DFT results

As measured, SnS (Fm-3m) has a volume of 24.39 Å³/atom (diffraction). PBE predicts that rock-salt SnS has a cell volume per atom of 25.0 Å3/atom.
rev-vdW-DF2 gives ordered Sn0.5Ge0.5Se [Pmc2_1] ((001) in-plane biaxial strain of +1%, no out-of-plane cell relaxation) a mean nearest-neighbour (NN) spacing of 2.641 Å, a shortest Sn–X distance (X in the first shell) of 2.809 Å and a longest Sn bond length in the first coordination shell of 2.832 Å.